Formula  Symmetry  System  Method  Remark  Result  expt.
Ru4GeSi3  R3  +2% biaxial strain in the (0001) plane, other dimensions held  PET-OMAD-S (machine-learned potential)  -  lowest optical phonon at the zone centre (negative if imaginary) 126.8 cm⁻¹  -
NbMo  Cmmm  +3% biaxial strain in the (100) plane  PBEsol  -  lowest optical phonon at the zone centre (negative if imaginary) 183.0 cm⁻¹  -
wurtzite AlN  P63mc  -  PBEsol  -  lowest optical phonon at the zone centre (negative if imaginary) 234.4 cm⁻¹  -
Al₂Ru  I4/mmm, #139  +0.5% isotropic strain within the (001) plane  MACE-MPA-0 (machine-learned potential)  -  lowest optical phonon at the zone centre (negative if imaginary) 225.7 cm⁻¹  -
CuGaO₂ (copper gallium oxide)  P3m1, #156  -  SevenNet-0 (machine-learned potential)  -  lowest optical phonon at the zone centre (negative if imaginary) 57.07 cm⁻¹  -
Cd2MgWO6  I4/m  -  r2SCAN  -  lowest optical phonon at the zone centre (negative if imaginary) -182.0 cm⁻¹  -
ScN (scandium nitride)  P6₃mc, #186  at the lattice parameters of InN  PBEsol  -  lowest optical phonon at the zone centre (negative if imaginary) 170.2 cm⁻¹; mean electronic relative permittivity 6.556; long-wavelength refractive index (mean over directions) 2.561; birefringence (extraordinary less ordinary index) 0.068  ScN (Fm-3m): electronic permittivity 8.3 (film, spectroscopic ellipsometry); unstrained ScN (Fm-3m): refractive index 2.46
antifluorite magnesium germanide  -  -  PET-OMat-S (machine-learned potential)  -  lowest optical phonon at the zone centre (negative if imaginary) 204.8 cm⁻¹  -
AlAs (aluminum arsenide)  -  (001) in-plane biaxial strain of -3%, no out-of-plane cell relaxation  PBE  -  lowest optical phonon at the zone centre (negative if imaginary) 369.7 cm⁻¹  -
epsilon-FeSi  P213  at 16 GPa  PET-OMAD-S (machine-learned potential)  -  lowest optical phonon at the zone centre (negative if imaginary) 218.3 cm⁻¹  -
Sc2InN3  Immm  -2.4% biaxial strain in the (001) plane  PBEsol  -  lowest optical phonon at the zone centre (negative if imaginary) 135.1 cm⁻¹; mean electronic relative permittivity 9.473; long-wavelength refractive index (mean over directions) 3.078  -
SnSe (tin selenide)  Cmcm, #63  uniaxial strain ε = -0.5% along [100]  rVV10  -  lowest optical phonon at the zone centre (negative if imaginary) -56.66 cm⁻¹  -
ordered W₀.₅Mo₀.₅O₂  Cmmm, #65  uniaxial strain ε = -1.5% along [010]  PBE  -  lowest optical phonon at the zone centre (negative if imaginary) 128.7 cm⁻¹  -
cubic perovskite lead metastannate  -  -  BLYP  -  lowest optical phonon at the zone centre (negative if imaginary) -115.9 cm⁻¹  -
Mg₂SO  P4/mmm, #123  -1% isotropic strain within the (001) plane  PBEsol  -  lowest optical phonon at the zone centre (negative if imaginary) -207.0 cm⁻¹; mean electronic relative permittivity 4.567  -
Al₂GaLaO₆  R3, #146  -  MACE-MPA-0+D3(BJ) (machine-learned potential)  -  lowest optical phonon at the zone centre (negative if imaginary) 120.9 cm⁻¹  -
Ti₃SnS₈  P-4, #81  -  PBEsol  -  lowest optical phonon at the zone centre (negative if imaginary) 54.42 cm⁻¹  -
In₂CuAgNi₂  Amm2, #38  -  MACE-MPA-0 (machine-learned potential)  -  lowest optical phonon at the zone centre (negative if imaginary) 36.94 cm⁻¹  -
ZnHgMgTe₃  P3m1, #156  -  MACE-MPA-0 (machine-learned potential)  -  lowest optical phonon at the zone centre (negative if imaginary) 25.09 cm⁻¹  -
SnMgLi₂  P4/mmm, #123  -  PBE  -  lowest optical phonon at the zone centre (negative if imaginary) 116.9 cm⁻¹  -
NiCo₂  I4/mcm, #140  -  EAM (force field)  -  lowest optical phonon at the zone centre (negative if imaginary) -47.91 cm⁻¹  -
LiLaOS  P4/nmm, #129  -  PET-MAD-S 1.6 (machine-learned potential)  -  lowest optical phonon at the zone centre (negative if imaginary) 86.16 cm⁻¹  -
Sn₂PbZnO₆  Cm, #8  -  MACE-MPA-0+D3(BJ) (machine-learned potential)  -  lowest optical phonon at the zone centre (negative if imaginary) 58.85 cm⁻¹  -
HfZrSe4  -  sheet, +2% uniaxial strain along a shortest lattice vector  LDA  -  lowest optical phonon at the zone centre (negative if imaginary) 50.75 cm⁻¹  -
Sc5Y2N7  C2/m  -  PET-OMAD-S (machine-learned potential)  -  lowest optical phonon at the zone centre (negative if imaginary) 155.4 cm⁻¹  -
PdCoFe₂  Pmmm, #47  -  SevenNet-0 (machine-learned potential)  doubtful: it relaxed to a cell whose proportions differ from the given one's by over 8%  lowest optical phonon at the zone centre (negative if imaginary) 74.79 cm⁻¹  -
rutile GeO2  P42/mnm  +1% biaxial strain in the (001) plane  PBE  -  lowest optical phonon at the zone centre (negative if imaginary) 154.6 cm⁻¹  -
Co4GeSi3  R3  +1.5% uniaxial strain along [0001]  PBEsol  -  lowest optical phonon at the zone centre (negative if imaginary) 180.8 cm⁻¹  -
ZrSiC₂  P6₃mc, #186  -  PBEsol  -  lowest optical phonon at the zone centre (negative if imaginary) 42.07 cm⁻¹  -
Al₂Ba  Fd-3m, #227  -  PET-OMat-S (machine-learned potential)  -  lowest optical phonon at the zone centre (negative if imaginary) 98.79 cm⁻¹  -
LiCu4PAs2  P4/mmm  -  PET-OMAD-S (machine-learned potential)  -  lowest optical phonon at the zone centre (negative if imaginary) -81.54 cm⁻¹  -
SnHfZn₂O₆  R3, #146  -  MACE-MPA-0 (machine-learned potential)  -  lowest optical phonon at the zone centre (negative if imaginary) 37.49 cm⁻¹  -